{"compound": "Au₂Pd₃Zr", "space_group": "No. 65", "system": "+1% biaxial strain in the (001) plane", "method": "EAM (force field)", "remark": "without LO-TO splitting", "highest zone-center phonon frequency [cm-1]": 199}
{"compound": "Zn₃CdMgTe₅", "space_group": "No. 160", "method": "DFT-PBEsol", "remark": "doubtful", "mean electronic relative permittivity": 8.284, "mean lattice thermal conductivity at 300 K [W/(m K)]": 4.854, "lattice thermal conductivity across the c axis at 300 K [W/(m K)]": 5.670, "lattice thermal conductivity along the c axis at 300 K [W/(m K)]": 3.221, "mean lattice thermal conductivity at 300 K with a single isotope of each element [W/(m K)]": 4.975, "long-wavelength refractive index (mean over directions)": 2.878}
{"compound": "delafossite AgAlO2", "space_group": "R-3m", "system": "+0.8% biaxial strain in the (10-10) plane", "method": "DFT-PBEsol", "static dielectric constant": 10.8}
{"compound": "LiCl", "space_group": "No. 194", "method": "DFT-HSE06", "calculated smallest direct gap [eV]": 6.960, "experiment": "LiCl (rock salt, Fm-3m): band gap 9.4 eV (mostly low-temperature values)"}
{"compound": "Ta2CO", "space_group": "P4/mmm", "system": "on the lattice of Zr2CO", "method": "DFT-HSE06", "calculated band gap [eV]": 0.00}
{"compound": "Mo₂ZrTaP₄", "space_group": "No. 25", "method": "DFT-HSE06", "remark": "without LO-TO splitting", "highest zone-center phonon frequency [cm-1]": 438}
{"compound": "ZnCdMg₂O₄", "space_group": "No. 115", "system": "at 8 GPa", "method": "SCAN0", "calculated band gap [eV]": 4.01}
{"compound": "Al2B3N4As", "space_group": "Imm2", "method": "DFT-r2SCAN", "shear modulus (Hill average) [GPa]": 172.6, "Young's modulus (Hill average) [GPa]": 415.3, "Poisson's ratio (Hill average)": 0.203, "Vickers hardness (empirical estimate) [GPa]": 26.07, "longitudinal speed of sound in a polycrystal [km/s]": 10.81}
{"compound": "Sn₃As₂Se₅S", "space_group": "No. 1", "method": "DFT-PBEsol", "highest zone-centre vibration of the computed cell [cm⁻¹]": 313.3, "energy of mixing from Sn3As2S6 and Sn3As2Se6 in the P-3 structure [meV/atom]": 0.469}
{"compound": "AuAgAl2", "space_group": "P4/mmm", "method": "PET-OMat-S (machine-learned potential)", "lowest optical phonon at the zone centre (negative if imaginary) [cm⁻¹]": 46.30}
{"compound": "PdPtHf₄", "space_group": "No. 123", "system": "+2.4% uniaxial strain along [001]", "method": "r2SCAN+SOC", "density of states within about 0.2 eV of the Fermi level [states/eV per atom]": 0.571, "uniaxial stress, positive in tension [GPa]": 1.846}
{"compound": "Pd₂K₄SO₅", "space_group": "No. 8", "method": "DFT-PBEsol", "shear modulus (Hill average) [GPa]": 21.15, "Young's modulus (Hill average) [GPa]": 55.18, "highest zone-centre vibration of the computed cell [cm⁻¹]": 515.2, "Poisson's ratio (Hill average)": 0.304, "longitudinal speed of sound in a polycrystal [km/s]": 4.144, "transverse speed of sound in a polycrystal [km/s]": 2.198}
{"compound": "ZnInAsSe", "space_group": "R3m", "system": "-0.5% biaxial strain in the (0001) plane", "method": "DFT-HSE06", "calculated band gap [eV]": 0.97}
{"compound": "AlGa₃As₃Sb", "space_group": "No. 38", "method": "DFT-r2SCAN", "volume [Å³/atom]": 24.3}
{"compound": "CsO₄I", "space_group": "No. 216", "method": "DFT (LDA)", "lowest optical phonon at the zone centre (negative if imaginary) [cm⁻¹]": -82.24}
{"compound": "3R-NbS₂", "system": "+1% biaxial strain in the (0001) plane", "method": "LDA+SOC", "calculated band gap [eV]": 0.00, "experiment": "unstrained NbS2 (phase not stated): band gap 0 eV (a metal, no gap)"}
{"compound": "stannite CdCu₂GeS₄", "method": "DFT-r2SCAN", "calculated smallest direct gap [eV]": 0.763, "experiment": "CdCu2GeS4 (orthorhombic wurtzite-like, Pmn21): band gap 2.05 eV (quoted from earlier experiment)"}
{"compound": "Ge₂SiC", "space_group": "No. 25", "system": "-1.5% biaxial strain in the (001) plane", "method": "r2SCAN+D3(BJ)-ATM", "calculated band gap [eV]": 0.00}
{"compound": "Ga₃In₄Sb₂As₅", "space_group": "No. 160", "method": "DFT-HSE06", "calculated band gap [eV]": 0.15}
{"compound": "SnZnNa₂Te₄", "space_group": "No. 82", "method": "MACE-MPA-0 (machine-learned potential)", "lowest optical phonon at the zone centre (negative if imaginary) [cm⁻¹]": 34.33}
{"compound": "In₃P₂As", "space_group": "No. 44", "method": "DFT-PBEsol", "volume [Å³/atom]": 26.3}
{"compound": "AlNaSe₂", "space_group": "No. 166", "method": "DFT-r2SCAN", "volume [Å³/atom]": 20.9, "experiment": "AlNaSe2 (C2/c): volume 24.88 Å³/atom (diffraction)"}
{"compound": "PtNb₂Zr", "space_group": "No. 131", "method": "DFT-r2SCAN", "resistivity from phonons at 300 K (in the basal plane) [μΩ cm]": 54.28, "resistivity from phonons at 300 K (along c) [μΩ cm]": 24.94, "electron-phonon coupling constant λ": 0.397, "electrons' mean free path at 300 K [nm]": 5.055}
{"compound": "Cd3Mg2STe4", "space_group": "R3m", "method": "DFT-r2SCAN", "remark": "doubtful: two programs disagree under PBEsol", "lattice constant c [Å]": 55.10}
{"compound": "GaMnGe", "space_group": "No. 129", "system": "-2.4% uniaxial strain along [100], other dimensions held", "method": "DFT-PBEsol", "density of states within about 0.2 eV of the Fermi level [states/eV per atom]": 0.575, "spin polarisation near the Fermi level [%]": -54.92, "largest spin moment on one atom [μB]": 1.757, "uniaxial stress, positive in tension [GPa]": -4.620, "experiment": "unstrained GaMnGe (Cu2Sb type, P4/nmm): ordered moment 1.66 μB (for Mn, M(I) site)"}
{"compound": "glaserite-type Mo₂NaK₃O₈", "space_group": "No. 164", "method": "DFT-HSE06", "calculated band gap [eV]": 6.06}
{"compound": "LiHSe", "space_group": "No. 9", "system": "+1.6% uniaxial strain along [001]", "method": "optB88-vdW", "energy relative to the unstrained cell [meV/atom]": 0.350, "uniaxial stress, positive in tension [GPa]": 0.402}
{"compound": "AuMgRbS₂", "space_group": "No. 67", "method": "DFT-r2SCAN", "lowest optical phonon at the zone centre (negative if imaginary) [cm⁻¹]": 21.44, "mean electronic relative permittivity": 4.307, "long-wavelength refractive index (mean over directions)": 2.075}
{"compound": "NiHfP", "space_group": "No. 187", "system": "+2.4% biaxial strain in the (0001) plane, other dimensions held", "method": "DFT-r2SCAN", "mean distance to the nearest neighbour [Å]": 2.413, "shortest distance from P to its first shell of neighbours [Å]": 2.200, "longest distance from P to its first shell of neighbours [Å]": 2.200}
{"compound": "PbGe₂Si₅", "space_group": "No. 8", "method": "PET-MAD-S 1.6 (machine-learned potential)", "volume [Å³/atom]": 23.0}
{"compound": "Al₄GaSbAs₄", "space_group": "No. 44", "system": "at 6 GPa", "method": "PBE0", "calculated band gap [eV]": 1.98}
{"compound": "AlGaCaTe₄", "space_group": "No. 125", "method": "DFT-PBEsol", "remark": "doubtful", "mean electronic relative permittivity": 9.920, "long-wavelength refractive index (mean over directions)": 3.150}